B2 ScIr: calculated and measured properties

Formation energy: calculated: PBE0 -1.234 eV/atom; PBEsol -1.007 eV/atom; r2SCANh -1.201 eV/atom; HSE06 -1.222 eV/atom; HSE06+D3 -1.27 eV/atom; PBE -1.019 eV/atom; vdW-DF-cx -1.042 eV/atom; B3LYP -1.355 eV/atom; revPBE+D3 -1.073 eV/atom; PET-OMAD-S (machine-learned potential) -1.006 eV/atom; SCAN -1.234 eV/atom; PBE+D3 -1.058 eV/atom; MACE-MPA-0 (a learned potential that was trained on PBE), at its own relaxed structure and not DFT's -1.017 eV/atom; r2SCAN -1.122 eV/atom | measured: -180 kJ/mol, or -0.93 eV per atom (formation enthalpy, give or take 0.031, by direct synthesis calorimetry); -179.4 kJ/mol, or -0.9297 eV/atom (formation enthalpy, powder, direct synthesis calorimetry)
Lattice constant a: calculated: r2SCAN0 3.198 Å; HSE06 3.205 Å; optB88-vdW 3.222 Å; r2SCAN+rVV10 3.202 Å; PBEsol 3.191 Å; LDA 3.162 Å; PBE0 3.205 Å; r2SCAN 3.212 Å; PBE 3.228 Å; LAK 3.243 Å; vdW-DF-cx 3.193 Å; SCAN 3.196 Å; revPBE 3.245 Å; vdW-DF3-opt2 3.204 Å | measured: 3.206 Å
Volume: calculated: HSE06 16.46 Å³/atom; AM05 16.16 Å³/atom; r2SCAN 16.57 Å³/atom; PBE0 16.46 Å³/atom; vdW-DF-cx 16.28 Å³/atom; PBEsol 16.22 Å³/atom; PET-MAD (a learned potential that was trained on r2SCAN), at its own relaxed structure and not DFT's 16.59 Å³/atom; LDA 15.78 Å³/atom; r2SCAN0 16.35 Å³/atom; MS2 16.4 Å³/atom; PET-OMat (a learned potential that was trained on PBE), at its own relaxed structure and not DFT's 16.84 Å³/atom; RPBE 17.19 Å³/atom; PBE 16.83 Å³/atom; OFR2 16.38 Å³/atom | measured: 16.48 Å³/atom (diffraction)